Computed values

Al2GaAsSe3 (Pmm2)
functional: HSE06 hybrid DFT
calculated energy band gap: 2.16 eV

KP8 (P2/c)
functional: HSE06 with spin-orbit coupling
calculated energy band gap: 2.20 eV

Sr2MgCd2 (Immm)
functional: DFT (PBEsol)
calculated energy band gap: 0.00 eV

NaCl3 (R-3m)
functional: r2SCAN meta-GGA
calculated energy band gap: 2.42 eV

WLi2O4 (P-1)
functional: HSE06 hybrid DFT
calculated energy band gap: 4.70 eV
experimental value: WLi2O4 (R-3): optical gap = 4.1 eV (direct-transition Tauc fit, Kubelka-Munk Tauc plot)

HgZn2Se2Br2 (P-4m2)
functional: r²SCAN+rVV10
calculated energy band gap: 1.41 eV

RaSrHf2O6 (Cmmm)
functional: GW (G0W0 from r²SCAN)
calculated energy band gap: 5.97 eV

calcite-type CdCO3
functional: HSE06 hybrid DFT
calculated energy band gap: 4.75 eV

NiSi5P4 (I-4)
functional: HSE06 hybrid DFT
calculated energy band gap: 0.75 eV

InTe-I
functional: HSE06 hybrid DFT
calculated energy band gap: 0.36 eV
experimental value: band gap = 0.4 eV (tetragonal TlSe-type, 77 K, scanning tunnelling spectroscopy)

BeLi2Se2 (Ibam)
functional: HSE06 hybrid DFT
calculated energy band gap: 3.88 eV

Pd2LuCa (P4/mmm)
functional: r2SCAN meta-GGA
calculated energy band gap: 0.00 eV

B1 SrTe
functional: HSE06 with spin-orbit coupling
calculated energy band gap: 2.14 eV
experimental value: smallest direct gap = 3.6 eV (optical spectroscopy)

Tl4OHCl3 (R3)
functional: DD-r²SCANH with spin-orbit coupling
calculated energy band gap: 3.67 eV

Ca3GeO (Pnma)
functional: HSE06 hybrid DFT
calculated energy band gap: 0.68 eV
experimental value: Ca3GeO (Imma): optical gap = 0.8 eV (from a Tauc plot for a direct gap, at room temperature, by diffuse reflectance, on a pressed powder)

Ti2Ta4ZnGe (P4/mmm)
functional: r2SCAN meta-GGA
calculated energy band gap: 0.00 eV